{"formula": "monoclinic NiSO4·H2O", "sg": "No. 15", "xc": "RPBE", "remark": "in its own antiferromagnetic order", "total magnetic moment per atom [Bohr magnetons per atom]": 0.00}
{"formula": "cubic aluminium arsenide", "xc": "B3LYP", "ΔHf [eV per atom]": -0.80, "observed": "formation enthalpy -27.8 kcal/mol (298 K)"}
{"formula": "wulfenite (PbMoO4)", "sg": "I41/a", "xc": "vdW-DF-cx", "bulk modulus B0 [GPa]": 74, "observed": "bulk modulus 70.8 GPa (wulfenite, single crystal, 298 K, adiabatic)"}
{"formula": "Ca3WO6", "sg": "P21/c", "xc": "DFT-r2SCAN", "calculated direct band gap [eV]": 3.85}
{"formula": "CrOCl", "sg": "Pmmn", "xc": "optB88-vdW", "bulk modulus B0 [GPa]": 46, "observed": "bulk modulus 29 GPa (orthorhombic FeOCl-type layered ambient phase, single crystal, single-crystal x-ray diffraction in diamond anvil cell)"}
{"formula": "tetragonal KAg2PS4", "sg": "No. 121", "xc": "rVV10", "calculated direct band gap [eV]": 1.61}
{"formula": "tetragonal BaMn2Sb2", "sg": "No. 139", "xc": "DFT-r2SCAN", "longitudinal sound speed cl [km/s]": 3.43, "transverse sound velocity [km/s]": 1.90, "Debye temperature (ΘD) [K]": 205, "observed": "Debye temperature 207 K (tetragonal ThCr2Si2-type, calorimetric, PPMS calorimetry)"}
{"formula": "perovskite KMgF3", "sg": "Pm-3m", "xc": "DFT-PBEsol", "G (polycrystalline average) [GPa]": 46.8, "E (polycrystalline average) [GPa]": 116, "Poisson's ratio of a randomly oriented polycrystal": 0.234, "single-crystal elastic constant C11 [GPa]": 138, "single-crystal elastic constant C12 [GPa]": 39.5, "single-crystal elastic constant C13 [GPa]": 39.5, "observed": "shear modulus 48.8 GPa, Poisson's ratio 0.234 (cubic perovskite, 298 K, Hill average of single-crystal elastic constants, ultrasonic pulse), C11 138.5 GPa (298 K, ultrasonic pulse superposition), C12 44.1 GPa (298 K, ultrasonic pulse superposition)"}